Computed values

When AlCu2Mo (P4mm, tetragonal) is calculated with PBEsol, the volume per atom is 13.0 Å³ per atom.
We ran PBEsol on Cd2CaCs2S4 (C2/m, monoclinic) and found that its volume per atom is 28.0 Å³ per atom.
We ran SG4 on PbSn2Si (I-42d, tetragonal) and found that its volume per atom is 31.7 Å³ per atom.
We ran LDA on TiNbAl (P63/mmc) and found that its volume per atom is 15.9 Å³ per atom.
We ran PBE0 on Ag2PdNiO4 (P2/m, monoclinic) and found that its volume per atom is 12.5 Å³ per atom.
We ran HSEsol+SOC on Pt3In (R-3m) and found that its volume per atom is 15.7 Å³ per atom. When Pt3In (Pm-3m) is measured, the volume is 15.86 Å³/atom (diffraction).
When Ca2AsPS6 (R3, rhombohedral) ((0001)-plane biaxial strain: -0.5%) is calculated with LDA, the volume per atom is 22.4 Å³ per atom.
When TiScNO2 (I2_12_12_1, orthorhombic) is calculated with PBEsol, the volume per atom is 10.6 Å³ per atom.
We ran r2SCAN on SiGe7 (P3m1, trigonal) and found that its volume per atom is 22.4 Å³ per atom.
When Ga3AlS6 (P1, triclinic) is calculated with PET-OMat-S+D3(BJ) (machine-learned potential), the volume per atom is 21.3 Å³ per atom.
We ran r²SCAN-L on Sn2Au (R-3m, rhombohedral) and found that its volume per atom is 25.9 Å³ per atom. When Sn2Au (Pbca) is measured, the volume is 23.72 Å³/atom (diffraction).
We ran MACE-MPA-0 (machine-learned potential) on perovskite ZnKF3 (Pm-3m, cubic) (at 5 gigapascals) and found that its volume per atom is 13.3 Å³ per atom. When ZnKF3 (Pm-3m) at ambient pressure is measured, the volume is 13.29 Å³/atom (diffraction).
When PtRhVTi (Pmmm, orthorhombic) is calculated with HSE06, the volume per atom is 14.2 Å³ per atom.
We ran PET-OMat-S (machine-learned potential) on SnScAl2 (P4/mmm, tetragonal) and found that its volume per atom is 19.7 Å³ per atom.
When Ti3Ge (Pm-3n, cubic) is calculated with PET-OMAD-S (machine-learned potential), the volume per atom is 15.4 Å³ per atom.
We ran WC on AuAgSr2AsPO8 (Amm2, orthorhombic) and found that its volume per atom is 14.4 Å³ per atom.
We ran rVV10 on HfTe2 (P6_3mc, hexagonal) ((0001)-plane biaxial strain: +2%) and found that its volume per atom is 32.7 Å³ per atom.
When Hf3S3SeTe2 (P31m) is calculated with rVV10, the volume per atom is 26.3 Å³ per atom.
When stannite Cu2ZnGeSe4 (I-42m) is calculated with r2SCAN, the volume per atom is 21.8 Å³ per atom. Experiment gives Cu2ZnGeSe4 (I-42m) a volume of 21.73 Å³/atom (diffraction).
We ran PET-OMAD-S (machine-learned potential) on Cs2GeCl5I (I4mm, tetragonal) ((110)-plane biaxial strain: -0.75%) and found that its volume per atom is 31.4 Å³ per atom.
When AlInBP3 (Pmn2_1, orthorhombic) is calculated with PBEsol, the volume per atom is 18.4 Å³ per atom.
We ran PBEsol on GaBAsSb (Cc, monoclinic) and found that its volume per atom is 19.9 Å³ per atom.
When Pt2Ir (P-3m1, trigonal) is calculated with LDA, the volume per atom is 14.4 Å³ per atom.
We ran PBEsol on Ti2ZnGe3 (Amm2) (-1% biaxial strain in the (100) plane) and found that its volume per atom is 15.1 Å³ per atom.